DFT results

formula & space group & method & remark & mean atomic volume [Å³/atom] & experimental value \\
\hline
Cu2O & Pn-3m & DFT (r2SCAN) & - & 12.8 & volume 12.97 Å³/atom (diffraction) \\
NaTl-type InNa & - & DFT (LDA) & - & 23.1 & volume 24.63 Å³/atom (diffraction) \\
lithium tantalum niobium oxide (Li₂TaNbO₆) & R3 & DFT (r2SCAN) & - & 10.5 & - \\
cadmium aluminum gallium sulfide (CdAlGaS₄) & C2 & DFT-PBEsol & - & 22.1 & - \\
SnHf3O8 & Immm & SevenNet-l3i5 (machine-learned potential) & - & 12.7 & - \\
tantalum molybdenum nitride (TaMoN₂) & Imm2 & DFT-PBEsol & - & 10.2 & - \\
Hf2TiSi3C6 & P31m & vdW-DF-cx & - & 12.7 & - \\
ordered PbSe₀.₅Te₀.₅ & C2/m & MACE-MPA-0 (machine-learned potential) & - & 32.8 & - \\
BiCl4 & Cmmm & DFT (LDA) & doubtful: it relaxed to a cell whose proportions differ from the given one's by over 8% & 26.2 & - \\
MgCo6Si2Ge4 & P-6m2 & DFT-PBEsol & - & 12.3 & - \\
ordered Sn₀.₅Si₀.₅O₂ & Cmmm & DFT (LDA) & - & 9.7 & - \\
vanadium cadmium germanide (V₆CdGe) & Pm3̄ & PET-OMAD-S (machine-learned potential) & - & 13.8 & - \\
zirconium titanium tin selenide (ZrTiSnSe₆) & Cm & PBE+D3(BJ) & - & 23.8 & - \\
barium thorium telluride (BaThTe₄) & C2/m & DFT-PBEsol & - & 34.1 & - \\
Nb₂Ti₂CN₃ & I4/mmm & PET-OMAD-S (machine-learned potential) & - & 10.1 & - \\
SnSeS & Imma & DFT (r2SCAN) & - & 25.5 & - \\
luzonite Al₀.₂₅Ga₀.₇₅As & P4̄3m & PW91 & - & 23.8 & - \\
ordered Si₀.₅Sn₀.₅ & Amm2 & DFT-PBE & - & 27.9 & - \\
In2Ga3AlN6 & Cm & DFT-PBEsol & - & 12.5 & - \\
Sc₂Ga₂P₃N & I4/mmm & MACE-MPA-0 (machine-learned potential) & - & 16.5 & - \\
Fe3Ru & Pm-3m & DFT-PBEsol & doubtful & 10.8 & - \\
iron nickel boride (FeNiB₂) & Amm2 & PET-OMat-S (machine-learned potential) & - & 7.9 & - \\
Ge2Si5C & I-4 & PET-OMat-S (machine-learned potential) & - & 17.9 & - \\
lanthanum aluminum gallium oxide (La₂AlGaO₆) & R3̄ & MACE-MPA-0 (machine-learned potential) & - & 11.6 & - \\
graphite (C) & P6₃/mmc & vdW-DF2 & - & 9.3 & volume 8.82 Å³/atom (diffraction) \\
aluminum indium gallium telluride (Al₂InGaTe₄) & I222 & DFT-PBEsol & - & 27.4 & - \\
GeSi₂O₆ & C2 & MACE-MPA-0 (machine-learned potential) & - & 13.6 & - \\
intermetallic Cu₂Al₃ & C2/m & EAM (force field) & doubtful: it relaxed to a cell whose proportions differ from the given one's by over 8% & 14.9 & - \\
ZrTiSi2 & Pmc21 & DFT-PBE & - & 16.4 & - \\
tantalum nickel boride (TaNiB₂) & Pnma & MACE-MPA-0 (machine-learned potential) & - & 9.5 & volume 9.58 Å³/atom (diffraction) \\
CdPb₃SeTe₃ & Pmmm & MACE-MPA-0 (machine-learned potential) & - & 32.4 & - \\
intermetallic MoAu & R3̄m & DFT-PBE & - & 16.9 & - \\